Simulation summary

1. Cs2MgTiS4 (space group No. 70): DFT-PBE mass per unit volume 2.82 g/cm3, atomization energy per atom 3.98 eV atom⁻¹
2. HfGeS3 (space group No. 11): r²SCAN+rVV10 mass per unit volume 5.17 g/cm3, decomposition energy (negative if stable) 3 meV/atom, atomization energy per atom 5.20 eV atom⁻¹
3. Tl3CuBr5 (space group No. 15): DFT-r2SCAN calculated smallest direct gap 0.34 eV
4. LiCl·H2O (space group No. 63): DFT-HSE06 calculated bandgap 7.04 eV
5. YMnO3 (space group P21/m): DFT-r2SCAN largest atomic magnetic moment 3.18 Bohr magnetons, μ_0M_s 0.00 T, energy of the lowest non-ferromagnetic order relative to the ferromagnetic state -30 meV per magnetic atom [expt.: YMnO3 (hexagonal, P63cm): ordered moment = 2.9 μB (for Mn, 30 K, neutron powder diffraction), saturation moment per atom = 0.04 μB (in a saturating field, average per Mn over oxygen-deficient strained film on Al2O3 with coexisting ferromagnetic and antiferromagnetic regions, SQUID magnetometry)]
6. Cs2SnBiAs (space group No. 12): DFT-r2SCAN atomic volume 45.3 Å³ per atom
7. Ba3SrTi2Re2O12 (space group P4/mmm): DFT-r2SCAN ΔEf -2.87 eV atom⁻¹
8. B2 ScCu (space group No. 221): DFT-r2SCAN net magnetization 0.00 Bohr magnetons per atom